DFT results

compound & symmetry & case & method & remark & result & lab value \\
\hline
PtFe & Pm-3m & - & DFT (PBEsol) & not the ground state & mean density of states in a window of roughly ±0.2 eV centred on E$_F$ 1.397 states/eV per atom; average v$_F$ 3.157 10⁵ m/s; DOS spin polarization near E$_F$ -81.82 %; largest single-site spin moment (m$_{max}$) 2.969 Bohr magnetons & PtFe (CuAuI type, P4/mmm): ordered moment 2.8 μB (for Fe, 300 K, atomically ordered) \\
VFeS$_2$Te$_2$ & - & 2D slab & DFT (PBE) & - & mean density of states in a window of roughly ±0.2 eV centred on E$_F$ 0.421 states/eV per atom; DOS spin polarization near E$_F$ -7.53 %; largest single-site spin moment (m$_{max}$) 0.412 Bohr magnetons & - \\
Ga$_5$CoTi & P4/mmm & under uniaxial strain of +2% in the [001] direction & DFT (PBEsol) & - & mean density of states in a window of roughly ±0.2 eV centred on E$_F$ 0.410 states/eV per atom & - \\
TaTiSr$_2$O$_6$ & P4/mmm & under uniaxial strain of -3% in the [100] direction & WC & - & mean density of states in a window of roughly ±0.2 eV centred on E$_F$ 0.193 states/eV per atom; strain energy E$_s$ 13.71 meV atom⁻¹; σ$_{uniaxial}$ (tensile > 0) -12.17 GPa & - \\
NbHfPb$_2$O$_6$ & P4/mmm & - & r2SCAN+rVV10 & - & mean density of states in a window of roughly ±0.2 eV centred on E$_F$ 0.377 states/eV per atom & - \\
Bi$_2$Ni$_2$S$_3$Se$_3$ & R3 & - & r2SCAN meta-GGA & - & mean density of states in a window of roughly ±0.2 eV centred on E$_F$ 0.647 states/eV per atom & - \\
CdI2-type FeBr$_2$ & - & [11-20] axis strained by +2%, remaining dimensions unchanged & DFT-LDA & - & mean density of states in a window of roughly ±0.2 eV centred on E$_F$ 1.096 states/eV per atom; average v$_F$ 0.993 10⁵ m/s; DOS spin polarization near E$_F$ -100 %; largest single-site spin moment (m$_{max}$) 3.439 Bohr magnetons; strain energy E$_s$ 2.296 meV atom⁻¹; σ$_{uniaxial}$ (tensile > 0) 1.506 GPa & unstrained FeBr2 (P-3m1): ordered moment 3.9 μB (for Fe) \\
Ru$_2$BaSb$_2$S & P4/mmm & - & DFT (PBE) & - & mean density of states in a window of roughly ±0.2 eV centred on E$_F$ 0.821 states/eV per atom; DOS spin polarization near E$_F$ -9.54 %; largest single-site spin moment (m$_{max}$) 0.610 Bohr magnetons & - \\
Pb$_4$C$_3$Ge & P-4m2 & - & PBE+D3(BJ) & doubtful & mean density of states in a window of roughly ±0.2 eV centred on E$_F$ 0.168 states/eV per atom & - \\
TlRbYb$_2$S$_2$Se$_2$ & R3m & - & RPBE & doubtful & mean density of states in a window of roughly ±0.2 eV centred on E$_F$ 0.787 states/eV per atom & - \\
Sr2Ga3Al5 & P2 & at 4 GPa & DFT (PBEsol) & - & mean density of states in a window of roughly ±0.2 eV centred on E$_F$ 0.232 states/eV per atom & - \\
RuV$_6$Ge & Pm-3 & - & DFT (PBE) & - & mean density of states in a window of roughly ±0.2 eV centred on E$_F$ 0.923 states/eV per atom & - \\
hexagonal GaTe & - & - & PBE+D3(BJ) & - & mean density of states in a window of roughly ±0.2 eV centred on E$_F$ 0.016 states/eV per atom & - \\
SbNbTe$_4$ & P-6m2 & under uniaxial strain of -1.2% in the [1-100] direction & PBE+D3(BJ) & - & mean density of states in a window of roughly ±0.2 eV centred on E$_F$ 0.875 states/eV per atom; strain energy E$_s$ 0.326 meV atom⁻¹; σ$_{uniaxial}$ (tensile > 0) -0.363 GPa & - \\
ordered Ni$_3$Ga$_{0.5}$Al$_{0.5}$ & P4/mmm & - & WC & - & mean density of states in a window of roughly ±0.2 eV centred on E$_F$ 0.927 states/eV per atom; DOS spin polarization near E$_F$ -34.56 %; largest single-site spin moment (m$_{max}$) 0.234 Bohr magnetons & - \\
CrNb$_2$Zr$_2$C$_5$ & R-3m & - & DFT (PBE) & doubtful & mean density of states in a window of roughly ±0.2 eV centred on E$_F$ 0.596 states/eV per atom & - \\
B2 CdAu & - & - & DFT (PBE) & - & mean density of states in a window of roughly ±0.2 eV centred on E$_F$ 0.252 states/eV per atom; average v$_F$ 15.07 10⁵ m/s & - \\
ordered Zr$_{0.5}$Hf$_{0.5}$C & Pmmn & cell parameters taken from ZrTiC$_2$ & r2SCAN meta-GGA & - & mean density of states in a window of roughly ±0.2 eV centred on E$_F$ 0.118 states/eV per atom & - \\
MoCrO$_6$ & P4/mmm & - & r2SCAN meta-GGA & - & mean density of states in a window of roughly ±0.2 eV centred on E$_F$ 0.628 states/eV per atom; largest single-site spin moment (m$_{max}$) 0.549 Bohr magnetons & - \\
NiCu7 & Cmmm & - & DFT-LDA & - & mean density of states in a window of roughly ±0.2 eV centred on E$_F$ 0.376 states/eV per atom & - \\
In$_2$CN & R-3m & - & rSCAN & - & mean density of states in a window of roughly ±0.2 eV centred on E$_F$ 0.345 states/eV per atom & - \\
Sn$_8$AgPd & C222 & - & DFT (PBE) & - & mean density of states in a window of roughly ±0.2 eV centred on E$_F$ 0.391 states/eV per atom & - \\
TaNb2N3 & P-6m2 & +2.25% biaxial strain in the (0001) plane, other dimensions held & DFT (PBEsol) & - & mean density of states in a window of roughly ±0.2 eV centred on E$_F$ 0.102 states/eV per atom; strain energy E$_s$ 26.55 meV atom⁻¹; half-trace of the in-plane stress tensor (compression negative) 17.11 GPa & - \\
TaTiC$_2$ & R-3m & - & revPBE & - & mean density of states in a window of roughly ±0.2 eV centred on E$_F$ 0.303 states/eV per atom; average v$_F$ 6.641 10⁵ m/s & - \\
Pt$_2$FeMn & I-4m2 & under uniaxial strain of -1.5% in the [001] direction & r2SCAN+rVV10 & - & mean density of states in a window of roughly ±0.2 eV centred on E$_F$ 0.505 states/eV per atom; average v$_F$ 4.299 10⁵ m/s; DOS spin polarization near E$_F$ 42.65 %; largest single-site spin moment (m$_{max}$) 3.905 Bohr magnetons & - \\
AlCuTi$_2$ & Pmmm & - & DFT (PBEsol) & - & mean density of states in a window of roughly ±0.2 eV centred on E$_F$ 0.956 states/eV per atom; average v$_F$ 3.165 10⁵ m/s & - \\
TiN & - & cell parameters taken from TiC & DFT-LDA & - & mean density of states in a window of roughly ±0.2 eV centred on E$_F$ 0.421 states/eV per atom; average v$_F$ 7.068 10⁵ m/s; isotropic shear modulus μ (Hill approximation) 181.7 GPa; E$_{VRH}$ 438.4 GPa; elastic stiffness coefficient c$_{11}$ 518.9 GPa; elastic stiffness coefficient c$_{12}$ 114.1 GPa & unstrained TiN (Fm-3m): Young's modulus 440 GPa; unstrained TiN (cubic, Fm-3m): shear modulus 192 GPa, C11 625 GPa, C12 165 GPa \\
Ni$_3$Ti$_3$Ge$_2$Si & P-6 & - & optB88-vdW & - & mean density of states in a window of roughly ±0.2 eV centred on E$_F$ 0.641 states/eV per atom & - \\
Ni$_3$Pt$_2$Co$_3$ & P-4m2 & (001) plane strained biaxially by -1% & DFT (PBEsol) & - & mean density of states in a window of roughly ±0.2 eV centred on E$_F$ 1.264 states/eV per atom; DOS spin polarization near E$_F$ -62.75 %; largest single-site spin moment (m$_{max}$) 1.749 Bohr magnetons; strain energy E$_s$ 2.410 meV atom⁻¹; half-trace of the in-plane stress tensor (compression negative) -3.080 GPa & - \\
GeWO$_5$ & Amm2 & - & r2SCAN meta-GGA & - & mean density of states in a window of roughly ±0.2 eV centred on E$_F$ 0.107 states/eV per atom & - \\
Bi$_2$In$_3$Ag$_3$ & Pm & at 6 GPa & DFT (PBEsol) & - & mean density of states in a window of roughly ±0.2 eV centred on E$_F$ 0.359 states/eV per atom & - \\
FeMnGe$_2$ & P2$_1$ & under uniaxial strain of +1.6% in the [100] direction & r2SCAN meta-GGA & - & mean density of states in a window of roughly ±0.2 eV centred on E$_F$ 0.508 states/eV per atom; DOS spin polarization near E$_F$ -5.76 %; largest single-site spin moment (m$_{max}$) 2.744 Bohr magnetons & - \\